Cr2TlKF6 (Fm-3m), Pb at the Tl position (Pb_{Tl}), 1 out of 4 | PBEsol | lattice constant a 8.311 Å | mean distance from the doped site to its 12 nearest neighbours 2.794 Å | change in volume per atom 0.874 %
Co2Pd (I4/mmm), (110) surface, 5.6 Å film | PBE | surface energy 1.92 J/m2
ZnMgSe2 (P3m1) | PBE | volume 25.2 Å³/atom
TaHfSi2 (R-3m), neutral Ta monovacancy (V_{Ta}), 28-atom simulation cell, with respect to the elemental phases | PBE (remark: doubtful: it includes the strain energy of another functional's geometry) | defect formation energy 1.77 eV
MoN (P63/mmc), V substituting for Mo (site 2 of 2), 1 in 16 | LDA | density of states within about 0.4 eV of the Fermi level 0.420 states/eV per atom
spinel Ge3N4 | MACE-MPA-0 (machine-learned potential) | energy of formation 0.02 eV/atom; vs experimental value: Ge3N4 (phase not stated): formation enthalpy = -65.3 kJ/mol (298 K)
NiCo2Si6 (P-3m1) | PBE | density of states within about 0.2 eV of the Fermi level 0.223 states/eV per atom
W2TaSi6 (C2/m), Hf at the Ta position (Hf_{Ta}), 1 out of 5 | r²SCAN | density of states within about 0.4 eV of the Fermi level 0.211 states/eV per atom
SiGe (Imm2) | HSE03 | computed band gap 1.00 eV; vs experimental value: Si0.5Ge0.5 (alloy, amorphous): optical gap = 1.43 eV (film, hydrogenated a-Si,Ge:H, about 50 at.% Ge, magnetron sputtered, Tauc plot)
Ba3SiO5 (I4/mcm) | HSE06@PBE | computed band gap 5.16 eV
Li2CO3 (P21/m) | PBE (remark: doubtful: it includes the strain energy of another functional's geometry) | energy of formation -1.87 eV/atom; vs experimental value: Li2CO3 (C2/c): formation enthalpy = -1219 kJ/mol (298 K)
In2Al5GaN2As6 (Cm) | PET-OMAD-S (machine-learned potential) | shear modulus (Hill average) 39.09 GPa | Young's modulus (Hill average) 100.3 GPa | highest zone-centre vibration of the computed cell 661.2 cm⁻¹ | energy of mixing from InGa3NAs3 and InAl3NAs3 in the Pmm2 structure 9.522 meV/atom
ZrN (P63/mmc) | PBEsol | volume 12.3 Å³/atom; vs experimental value: ZrN (Fm-3m): volume = 11.99 Å³/atom (diffraction)
HfZr2N3 (I4/mmm) | rev-vdW-DF2 | energy of formation -1.99 eV/atom
Ga3InSe4 (P21/m), 2D form, 3-layer stack | PBE+D3(BJ) (remark: doubtful) | ionization energy 5.32 eV
Si2CGe (P-4m2), neutral Si-on-C antisite (Si_{C}), 32-atom simulation cell | PBEsol | mean outward shift of the defect site's first shell of neighbours 0.343 Å | largest shift of a host atom 0.344 Å
BiTeI, Si at the Bi position (Si_{Bi}) in a sheet, 25% Si-doped, at an in-plane biaxial strain of +0.75% | HSE06 (remark: doubtful) | electron affinity 4.85 eV
IrRu (P-6m2) | LDA | density of states within about 0.4 eV of the Fermi level 0.924 states/eV per atom
CsKH6SnO6 (R3) | LDA (remark: doubtful) | hole mass (harmonic mean over directions) 2.633 m_e
SnHfSiGeO8 (I-4) | PBE (remark: doubtful: it includes the strain energy of another functional's geometry) | energy of mixing from HfSnGe2O8 and HfSnSi2O8 in the I-4 structure 12.39 meV/atom
W3MoO12 (Cm), N substituting for O (site 6 of 7), 4.17% N | HSE06 | net spin moment of the cell 1 μB | largest spin moment on one atom 0.570 μB
CrB(001) (Cmcm), film thickness 14.5 Å | PBEsol | work function 4.82 eV; vs experimental value: CrB (Cmcm): work function = 3.03 eV (298 K)
InScN2(11-20) (R-3m), film thickness 4.9 Å | PET-OMAD-S (machine-learned potential) | surface energy 2.27 J/m2
alpha-ZrSi | WC | density of states within about 0.2 eV of the Fermi level 0.263 states/eV per atom
Sr3P4(010) (Fdd2), film thickness 12.9 Å | r²SCAN | computed band gap 1.13 eV
monoclinic ZrO2(001) (P21/c), film thickness 10.4 Å | PBEsol | ionization energy 7.05 eV
WC-type MoP(11-20), film thickness 4.9 Å | PBE | surface energy 2.20 J/m2
BN (P-6m2), 2D form, 2-layer stack | vdW-DF-cx | cleavage energy 0.43 J/m2
Cd4MgSe5(100) (I-4m2), film thickness 6.4 Å | PBEsol | electron affinity 4.08 eV
Al2Te3 (R3), Mg at the Al position (Mg_{Al}) (site 2 of 2), 6.25% Mg-doped | rVV10 | computed widest gap near the Fermi level 0.500 eV | computed gap between filled and empty levels 0.000 eV; vs experimental value: undoped Al2Te3 (phase not stated): band gap = 2.5 eV
SnZnO3 (C2/m), N at the O position (N_{O}) (next to 2 Sn and 1 Zn), 16.7% N-doped | PBEsol | computed widest gap near the Fermi level 0.229 eV | computed gap between filled and empty levels 0.070 eV; vs experimental value: undoped SnZnO3 (R-3): optical gap = 3.7 eV (at an unstated temperature, by optical absorption)
FeHfCu6Sb4 (I4mm) | WC | density of states within about 0.4 eV of the Fermi level 0.484 states/eV per atom | spin polarisation near the Fermi level -27.75 % | largest spin moment on one atom 2.893 μB